Computed values

HSE predicts that IrRu2V (Imm2, #44) has a calculated E_gap of 0.00 eV.

HSE gives Bi3Sb3Sr10 (P-62m, #189) a calculated E_gap of 0.00 eV.

HSE gives AgTbTe2 (P-42_1m, #113) (remark: 4f levels left out) a calculated E_gap of 1.43 eV.

r²SCAN gives monoclinic CrO4Sr a calculated E_gap of 3.12 eV. Measurements on it find a band gap of 2.44 eV (powder, UV-visible diffuse reflectance).

r²SCAN+rVV10 gives Sr2Te6Y3 (C2/m, #12) a calculated E_gap of 0.00 eV.

HSE gives AgNO3 (R-3c, #167) a calculated E_gap of 3.37 eV.

r²SCAN gives MnPd8Te2 (C2/m, #12) a calculated E_gap of 0.00 eV.

HSE gives Au6Pd2Sn (P4_2/mnm, #136) a calculated E_gap of 0.00 eV.

HSE gives C18H18BNO (P-1, #2) a calculated E_gap of 3.58 eV.

HSE gives Zr2Pd2InBi (I-42d) a calculated E_gap of 0.58 eV.

HSE predicts that BiCoS2 (R-3m, #166) has a calculated E_gap of 0.00 eV.

HSE predicts that Li2PuO4 (Pnma) has a calculated E_gap of 2.20 eV.